r2SCAN run on CaMn₂N₃ in P3₁12, No. 151 finished: largest atomic moment = 3.16 μB, magnetisation = 1.28 T, size of the spin polarisation at Fermi level = 32 %, lead of parallel spins over the best other order = 7 meV per magnetic atom
r2SCAN run on CeMnAsO in P4/nmm, No. 129 finished: largest atomic moment = 3.83 μB, magnetisation = 0.00 T; vs lab value: ordered moment = 3.32 μB (for Mn, at 2 K, by neutron diffraction, on a powder)
r2SCAN run on CsRhBr₃ in Pm-3m, No. 221 finished: largest atomic moment = 0.92 μB, magnetisation = 0.08 T, size of the spin polarisation at Fermi level = 41 %, lead of parallel spins over the best other order = 17 meV per magnetic atom
PBE run on Sc₆NiSi₂ in P-62m, No. 189 finished: largest atomic moment = 0.25 μB, magnetisation = 0.17 T, size of the spin polarisation at Fermi level = 66 %, lead of parallel spins over the best other order = 7 meV per magnetic atom
r2SCAN run on MnCr₂S₄ in Imma, No. 74 finished: largest atomic moment = 4.16 μB, magnetisation = 0.47 T, size of the spin polarisation at Fermi level = 100 %, lead of parallel spins over the best other order = -6 meV per magnetic atom; vs lab value: MnCr2S4 (Fd-3m): ordered moment = 4.7 μB (powder, for Mn, 4.2 K, neutron diffraction), net moment = 0.176 μB/atom (roughly, in a non-collinear structure of the Yafet–Kittel type, at 1.8 K, by SQUID magnetometry, on a single crystal)
r2SCAN+U run on KFeO₂ in Pna2₁, No. 33 finished: largest atomic moment = 3.68 μB, magnetisation = 0.00 T, lead of parallel spins over the best other order = -315 meV per magnetic atom; vs lab value: KFeO2 (Pbca): ordered moment = 3.91 μB (for Fe, neutron powder diffraction)
r2SCAN+rVV10 run on Mn₂TlAsTe in Cmcm, No. 63 finished: largest atomic moment = 3.98 μB, magnetisation = 0.00 T, lead of parallel spins over the best other order = -407.8 meV per magnetic atom
r2SCAN run on NaLiMn₂Cl₆ in Pmn2₁, No. 31 finished: largest atomic moment = 4.40 μB, magnetisation = 0.00 T, lead of parallel spins over the best other order = -32 meV per magnetic atom
r2SCAN run on MgFeF6 in P42nm finished: largest atomic moment = 3.17 μB, magnetisation = 0.00 T, lead of parallel spins over the best other order = -2 meV per magnetic atom
r2SCAN+U run on KBaMo2O6 in I-4m2 finished: largest atomic moment = 1.03 μB, magnetisation = 0.00 T, lead of parallel spins over the best other order = -48.1 meV per magnetic atom
r2SCAN+U run on CsMnF₆ in Pa-3, No. 205 (remark: the magnetic order is undecided) finished: largest atomic moment = 1.81 μB, magnetisation = 0.17 T, lead of parallel spins over the best other order = 1 meV per magnetic atom
r2SCAN run on VCoNi in Imm2, No. 44 finished: largest atomic moment = 1.46 μB, magnetisation = 0.00 T, size of the spin polarisation at Fermi level = 0.0 %, lead of parallel spins over the best other order = -18 meV per magnetic atom